Computed values

TiSnSe$_{4}$ (space group C2/m) / PBE+D3(BJ) / formation energy -0.68 eV per atom
orthorhombic PtSi / DFT-PBE (remark: doubtful: it includes the strain energy of another functional's geometry) / formation energy -0.63 eV per atom [expt.: formation enthalpy = -120 kJ/mol (298.15 K)]
Al$_{4}$InGaSe$_{6}$, 2D slab / PET-MAD-S 1.6 (machine-learned potential) / formation energy -0.77 eV per atom
YInTe$_{2}$Cl$_{2}$ (space group Pc), 2D slab, 1 monolayer / PET-OMat-S+D3(BJ) (machine-learned potential) / formation energy -1.29 eV per atom
TiPdSi$_{2}$ (space group Pmn2$_{1}$) / DFT (LDA) (remark: doubtful: it includes the strain energy of another functional's geometry) / formation energy -0.59 eV per atom
WC-type ZrS (space group P$\bar{6}$m2) / PW91 (remark: doubtful: it includes the strain energy of another functional's geometry) / formation energy -1.77 eV per atom
KHg2 (space group Imma) / revPBE / formation energy -0.29 eV per atom [expt.: formation enthalpy = -18.5 kcal/mol (orthorhombic, 298 K)]
Ge$_{2}$Si (space group P3m1) / DFT-PBE (remark: doubtful: it includes the strain energy of another functional's geometry) / formation energy 0.03 eV per atom
Ag$_{2}$CuSn (space group P2$_{1}$/m) / DFT-PBE (remark: doubtful: it includes the strain energy of another functional's geometry) / formation energy 0.05 eV per atom
AlGaS$_{3}$ (space group R3c) / SCAN (remark: doubtful: it includes the strain energy of another functional's geometry) / formation energy -0.95 eV per atom
Mg$_{3}$ZnTe$_{4}$ (space group P6$_{3}$mc) / DFT-PBE / formation energy -0.77 eV per atom
Ge4SnSiN8 (space group Pm) / MACE-MPA-0 (machine-learned potential) / formation energy -0.19 eV per atom
α-GeTe (space group R3m) / DFT-PBEsol / formation energy -0.11 eV per atom [expt.: formation enthalpy = -33.5 kJ/mol]
tetragonal rutile SnO$_{2}$ / MS2 (remark: doubtful: it includes the strain energy of another functional's geometry) / formation energy -1.93 eV per atom [expt.: formation enthalpy = -138.8 kcal/mol (rutile)]
In$_{4}$GaP$_{2}$Sb$_{3}$ (space group Cm) / PBE+D3 / formation energy -0.19 eV per atom
SnGeSeTe (space group Pm) / DFT-PBE (remark: doubtful: it includes the strain energy of another functional's geometry) / formation energy -0.22 eV per atom